MgAg2Zn9 (space group P6/mmm) was studied in r²SCAN, where its permittivity at 633 nm (ε1) equals -24 and its permittivity at 633 nm (ε2) equals 30.
Within r²SCAN, tetragonal CeMn4Al8 (space group I4/mmm, no. 139) is found to have a plasma frequency of 2.17 eV, a rms Fermi velocity of 2.53 ×10⁵ m/s, a resistivity times mean free path of 28.9 ×10⁻¹⁶ Ω m², a lowest plasma frequency of 2.01 eV, a highest plasma frequency of 2.46 eV and a resistivity times mean free path along best axis of 20.8 ×10⁻¹⁶ Ω m².
Experiment gives CaTiO3 (Pnma) a shear modulus of 106 GPa (ultrasonic interferometry). Experiment gives CaTiO3 (orthorhombic perovskite, Pnma) a bulk modulus of 181 GPa (300 K, high-pressure XRD equation of state). Experiment gives CaTiO3 (perovskite, Pnma) a Poisson's ratio of 0.25. Experiment gives CaTiO3 (perovskite, orthorhombic, Pnma) a density of 4.01 g/cm³. cubic calcium titanate (space group Pm-3m, no. 221) was studied in r²SCAN, where its shear modulus equals 117 GPa, its Young's modulus equals 292 GPa, its Poisson ratio equals 0.25, its density equals 3.95 g/cm³, its hydrostatic bulk modulus equals 195 GPa and its universal anisotropy index equals 0.06.
Within r²SCAN, tetragonal La3Au2 (space group P4/mbm, no. 127) is found to have an electrons per atom (filled shells, La 5d) of 2.2, a band centre from the Fermi level (filled shells, La 5d) of -1.65 eV, an electrons per atom (filled shells, La 4f) of 0.1, a band centre from the Fermi level (filled shells, La 4f) of -1.75 eV, an electrons per atom (filled shells, Au 5d) of 9.5 and a band centre from the Fermi level (filled shells, Au 5d) of -4.97 eV.
Within r²SCAN, tetragonal InSb4F13 (space group I-4, no. 82) is found to have a distance to the next valence band of 0.92 eV.
Within HSE, Sr2PtIrO6 (space group C2/m) is found to have a computed band gap of 1.16 eV.
tetragonal ZrCu2Zn9 (space group I41/amd, no. 141) was studied in r²SCAN, where its energy of formation equals -0.18 eV/atom.
Within r2SCAN+U, KNiOs2O8 (space group C2/m) is found to have an electrons per atom (filled shells, K 3p) of 6.0, a band centre from the Fermi level (filled shells, K 3p) of -13.52 eV, an electrons per atom (filled shells, Ni 3d) of 8.2, a band centre from the Fermi level (filled shells, Ni 3d) of -4.11 eV, an electrons per atom (filled shells, Os 5d) of 5.0 and a band centre from the Fermi level (filled shells, Os 5d) of -6.57 eV.
Within r²SCAN, ScMgZn3 (space group Cmcm) is found to have an interband ε2 (0.5 eV) of 86, an interband ε2 (0.75 eV) of 49, an interband ε2 (1 eV) of 45, an interband ε2 (1.25 eV) of 34, an interband ε2 (1.5 eV) of 28 and an interband ε2 (2 eV) of 16.
Within r2SCAN+rVV10, recoil-free γ-ray resonance absorption by antimony-121 in monoclinic Ca4SbBr5 (space group C2/m, no. 12) is found to have an isomer shift against InSb (Sb) of 1.77 mm/s, a quadrupole coupling (Sb) of 1.20 mm/s, a field gradient Vzz (Sb) of -2.74 ×10²¹ V/m² and a field gradient's asymmetry (Sb) of 0.52.
Within r2SCAN shifted to the HSE06 gap with spin–orbit coupling, Bi2CuAlS5 (space group Cmc21) is found to have a refractive index at long wavelengths of 3.14, an electronic permittivity of 9.86, a refractive index at 589 nm of 3.77, a birefringence at long wavelengths of 0.212, a birefringence at 589 nm of 0.242 and an onset of direct absorption at 1 per μm of 1.38 eV.
Within r²SCAN, Co2AlSi (space group Fm-3m) is found to have an elastic constant (C11) of 348 GPa, an elastic constant (C12) of 159 GPa and an elastic constant (C44) of 146 GPa.
monoclinic BaMg6Al3 (space group P21/c, no. 14) was studied in r²SCAN, where its states at the Fermi level equals 0.44 per eV per atom.
hexagonal PrNdH2I4 (space group P-6m2, no. 187) was studied in r2SCAN+rVV10, where its electron density of states mass equals 4.0 m_e, its effective density of conduction states at 300 K equals 2e+20 per cm³, its distance to the next conduction band equals 0.25 eV, its hole mass equals 1.2 m_e, its hole density of states mass equals 1.5 m_e and its effective density of valence states at 300 K equals 4.6e+19 per cm³.
orthorhombic CrAmS3 (space group Pnma, no. 62) was studied in HSE, where its computed least direct gap equals 0.25 eV.
tetragonal TaRh2Pt (space group P4/mmm, no. 123) was studied in r²SCAN, where its bulk modulus equals 289 GPa.
Within r²SCAN, monoclinic NbNi3Si2 (space group C2/m, no. 12) is found to have a resistivity times mean free path along worst axis of 30.4 ×10⁻¹⁶ Ω m².
Within r2SCAN+rVV10, triclinic C6H14F4N2O2Zr (space group P-1, no. 2) is found to have a field gradient Vzz (Zr) of 9.31 ×10²¹ V/m², a field gradient's asymmetry (Zr) of 0.82, a quadrupole coupling size (Zr) of 39.6 MHz and a highest NQR line (Zr) of 10.8 MHz.
Within r²SCAN, monoclinic YAg2BiSe4 (space group P2/m, no. 10) is found to have an electron density of states mass of 0.29 m_e, an effective density of conduction states at 300 K of 4e+18 per cm³, a distance to the next conduction band of 1.16 eV, a hole mass of 0.25 m_e, a hole density of states mass of 0.34 m_e and an effective density of valence states at 300 K of 5e+18 per cm³.
Within r2SCAN+U, Sr2CoO3Cl (space group P21/m) is found to have a net moment of 0.00 μB/atom.
Within r²SCAN, monoclinic HfPN3 (space group C2/c, no. 15) is found to have a cohesive energy with spin-orbit coupling of 5.99 eV/atom.
monoclinic UTiF7 (space group P21, no. 4) was studied in r2SCAN+U shifted to the HSE06 gap, where its computed onset above band gap equals 0.03 eV, its onset of direct absorption at 10 per μm equals 2.42 eV, its direct absorption at 589 nm equals 0.00 per μm and its efficiency of an ideal solar cell 0.5 μm thick by direct absorption equals 12.6 %.
Within r2SCAN+rVV10, CsRb2Na3I6 (space group C2/m) is found to have a mean Bader basin volume (Cs) of 39.7 Å³, a mean Bader basin volume (Rb) of 30.4 Å³, a mean Bader basin volume (Na) of 10.8 Å³ and a mean Bader basin volume (I) of 59.7 Å³.
cubic AuIn5S8 (space group F-43m, no. 216) was studied in r2SCAN shifted to the HSE06 gap, where its direct absorption at 589 nm equals 4.6 per μm and its efficiency of an ideal solar cell 0.5 μm thick by direct absorption equals 13.4 %.